DFT results

## SnTaSr2O6 (space group #123)
r²SCAN results
E_f: -2.79 eV/atom

## MoS2, nanosheet, two monolayers stacked with a 180° twist, sulfur above sulfur
HSE results
EA: 4.01 eV

## Sn2Ge2SeSTe2 (space group P4mm), 2 + 2 superlattice
PET-OMat-S (machine-learned potential) results
average volume per atom: 28.3 Å³/atom

## HfSSe (space group #156)
revPBE results
remark: doubtful: it includes the strain energy of another functional's geometry
E_f: -1.37 eV/atom

## cubic AlLaO3
GGA-PBE results
average volume per atom: 11.1 Å³/atom
lab value: volume = 11.11 Å³/atom (diffraction)

## Be2YNbSi2 (space group P-3m1)
PET-OMAD-S (machine-learned potential) results
E_f: -0.61 eV/atom

## NiMnAl2 (space group #123)
r²SCAN results
remark: doubtful: it includes the strain energy of another functional's geometry
E_f: -0.50 eV/atom

## Cd2Zn2SeTe3 (space group Pmm2)
PET-OMat-S (machine-learned potential) results
E_f: -0.50 eV/atom

## ordered Hf0.5Ti0.5B (space group #26)
GGA-PBE results
calculated band gap: 0.00 eV

## ReWNb (space group #65), 1/1 superlattice
MACE-MPA-0 (machine-learned potential) results
K0: 355 GPa

## PbI2, sheet
HSEsol results
EA: 3.77 eV

## chalcopyrite AlAgS2 (space group #122)
GGA-PBEsol results
effective mass of electrons: 0.21 m_e

## ordered PbHf0.5Zr0.5O3 (space group #99), 1/1 superlattice
GGA-PBE results
effective mass of electrons: 0.31 m_e

## HfZrNbNiSi4 (space group P1), 2 + 2 superlattice
GGA-PBE results
theoretical density: 7.021 g/cm3
avg. NN distance rNN: 2.479 angstrom
lattice parameter a: 5.142 angstrom
unit cell dimension b: 6.615 angstrom
length of lattice vector c: 7.518 angstrom
mean nearest-neighbour (NN) distance of hafnium for a coordination number of 8: 2.810 angstrom

## NiFe3 (space group #123)
WC results
net magnetization: 2.05 Bohr magnetons per atom

## Zn2AsBr, sheet, two layers, turned 180°, Br over Br
PBE+D3 results
remark: doubtful
EA: 4.09 eV

## ZrS2, sheet, two layers, turned 180°, S over a deeper S
optB88-vdW results
EA: 5.68 eV

## Rb2Li2SeS (space group P4mm), 1 + 1 superlattice
r²SCAN results
average volume per atom: 25.0 Å³/atom

## CaCl2, sheet, two layers, turned 180°, Cl over Cl
r2SCAN+D3(BJ) results
ionization potential (IP): 8.47 eV

## NbTa2CN2 (space group #38)
LDA results
density of states within about 0.4 eV of the Fermi energy: 0.255 states/eV per atom

## calcite-type ScBO3 (space group R-3c)
GGA-PBE results
calculated band gap: 4.36 eV

## Al2PSb (space group R3m)
PET-OMat-S (machine-learned potential) results
E_f: -0.30 eV/atom

## Bi2Te2S, nanosheet
RPBE+D3 results
ionization potential (IP): 5.36 eV

## HfSiC2 (space group P63mc)
GGA-PBEsol results
E_f: 0.01 eV/atom

## VS2, nanosheet, 180°-twisted bilayer with S in the hollow position
PBE+D3(BJ) results
work function Φ: 5.97 eV

## ordered Sr3Sn0.5Ge0.5O (space group #51), 2/2 superlattice
MACE-MPA-0+D3(BJ) (machine-learned potential) results
K0: 51 GPa

## CdF2, nanosheet
PBE+D3(BJ) results
E_f: -2.04 eV/atom

## Pd2SiGe (space group P21/c), 2 + 2 superlattice
GGA-PBEsol results
theoretical density: 8.562 g/cm3
avg. NN distance rNN: 2.455 angstrom
lattice parameter a: 6.900 angstrom
unit cell dimension b: 6.194 angstrom
length of lattice vector c: 5.692 angstrom
lattice angle β of the conventional cell: 90.06 degrees

## HCdOBr (space group #186)
GW (G0W0@PBE) results
calculated band gap: 3.34 eV

## SnSb (space group #191), 2/2 superlattice
r²SCAN results
calculated band gap: 0.00 eV
lab value: SnSb (phase not stated): band gap = 0 eV (a metal, no gap)

## BiBa2 (space group #139)
r²SCAN results
lattice parameter a: 5.314 angstrom
length of lattice vector c: 19.26 angstrom
theoretical density: 5.905 g/cm3
avg. NN distance rNN: 3.626 angstrom
mean nearest-neighbour (NN) distance of bismuth for a coordination number of 9: 3.761 angstrom

## InTlY2O2Se2 (space group #25), 2/2 superlattice
GGA-PBE results
theoretical density: 4.896 g/cm3
avg. NN distance rNN: 2.491 angstrom
lattice parameter a: 3.815 angstrom
unit cell dimension b: 4.631 angstrom
length of lattice vector c: 26.37 angstrom
mean nearest-neighbour (NN) distance of thallium for a coordination number of 4: 2.995 angstrom